We ran GFN1-xTB (tight binding) on monoclinic In3AlN4 [C2/m, no. 12] (uniaxially strained by -1% along [001]) and found that its volume is 13.2 Å³/atom. We ran SCAN on orthorhombic KLaZr2O6 [Amm2, no. 38] and found that its volume is 14.2 Å³/atom. When BiScAl2O6 [I-42m] (at 4 GPa) is calculated with PBE, the volume is 10.2 Å³/atom. We ran MACE-MPA-0 (machine-learned potential) on tetragonal InGa2ScN4 [P-42m, no. 111] (uniaxially strained by -2% along [100]) and found that its volume is 13.4 Å³/atom. When CsCl (Fm-3m) at ambient pressure is measured, the volume is 43.24 Å³/atom (diffraction). We ran LAK on rock-salt CsCl [Fm-3m] (at 2 GPa) and found that its volume is 38.6 Å³/atom. In experiments on InP (F-43m), the volume is 25.03 Å³/atom (diffraction). We ran PBE on NaCl-type InP and found that its volume is 21.2 Å³/atom. When monoclinic SiSn [P2/c, no. 13] is calculated with GFN1-xTB (tight binding), the volume is 19.0 Å³/atom. When tetragonal Pb3Mo2O7 [I4/mmm, no. 139] is calculated with PBE, the volume is 14.2 Å³/atom. When tetragonal Sr2TiNbO6 [I4/m, no. 87] (uniaxially strained by +2% along [100]) is calculated with r²SCAN, the volume is 12.7 Å³/atom. When unstrained Tl3AsSe3 (R3m) is measured, the volume is 28.50 Å³/atom (diffraction). When rhombohedral Tl3AsSe3 [R3m, no. 160] (+1% biaxial strain parallel to (10-10)) is calculated with PBE, the volume is 31.7 Å³/atom. When Ge4Si [Imma] is calculated with GFN1-xTB (tight binding), the volume is 23.8 Å³/atom. When rhombohedral Cd2SnGeO6 [R3, no. 146] is calculated with r²SCAN, the volume is 11.3 Å³/atom. We ran LDA on rhombohedral LaScAl2O6 [R32, no. 155] and found that its volume is 9.9 Å³/atom. When SnSiGe2 [Pm] (+0.75% biaxial strain in the (100) plane) is calculated with PBE, the volume is 26.0 Å³/atom. In the lab, RbBe2BO3F2 (R32) shows a volume of 12.53 Å³/atom (293 K, diffraction). When rhombohedral RbBe2BO3F2 [R32, no. 155] is calculated with PBE, the volume is 13.2 Å³/atom. We ran SevenNet-l3i5 (machine-learned potential) on TiTaNbRu3 [Pmm2] (at 4 GPa) and found that its volume is 15.5 Å³/atom. When Fe2CoPt5Ni2 [P4mm] is calculated with EAM (force field), the volume is 12.7 Å³/atom. We ran MEAM (force field) on orthorhombic Fe3Co [Cmmm, no. 65] (uniaxially strained by +1.6% along [100]) and found that its volume is 11.6 Å³/atom. When KF (Fm-3m) is measured, the volume is 19.11 Å³/atom (diffraction). We ran PBE+D3(BJ) on rock-salt KF and found that its volume is 19.0 Å³/atom. We ran PBEsol on monoclinic GeSSe [C2, no. 5] (I212121 atomic arrangement) and found that its volume is 25.2 Å³/atom. We ran PBEsol on PtPd2NiSi2 [P-4m2] (+0.75% biaxial strain in the (100) plane) and found that its volume is 14.6 Å³/atom. We ran PET-MAD-S 1.6 (machine-learned potential) on Ta4WTiC6 [C2/m] (-1.2% biaxial strain in the (100) plane) and found that its volume is 10.7 Å³/atom. When cubic LaRu4P12 [Im-3, no. 204] (-1% biaxial strain parallel to (001)) is calculated with optB88-vdW, the volume is 15.8 Å³/atom. We ran PET-OMat-S (machine-learned potential) on InGaAl4N6 [P3m1] (at 2.5 GPa) and found that its volume is 11.5 Å³/atom.